PBEsol run on ZrNbN2 [P-6m2], -0.5% biaxial strain parallel to (0001) finished: mean density of states in a window of roughly ±0.2 eV centred on EF = 0.359 states/eV per atom, average electron speed at the Fermi level = 4.412 10⁵ m/s, E(ε) − E(0) = 1.157 meV atom⁻¹, direction-averaged in-plane stress σip (positive for tension) = -3.256 GPa
GFN1-xTB (tight binding) run on SiGe [P-3m1], at the lattice parameters of SiSn finished: G_VRH = 28.71 GPa, Hill Young's modulus EH = 70.79 GPa, elastic stiffness constant C11 = 96.89 GPa, elastic stiffness constant C12 = 29.06 GPa, elastic stiffness constant C13 = 21.32 GPa, elastic stiffness constant C33 = 67.79 GPa
SCAN run on CdPbAs2 [P-4m2], at p = 8 GPa finished: mean density of states in a window of roughly ±0.2 eV centred on EF = 0.095 states/eV per atom
WC run on ScNbO4 [P-4m2] finished: calculated VBM–CBM gap = 1.86 eV [lab value: ScNbO4 (monoclinic wolframite-type, P2/c): band gap = 4.8 eV (powder, UV-vis diffuse reflectance)]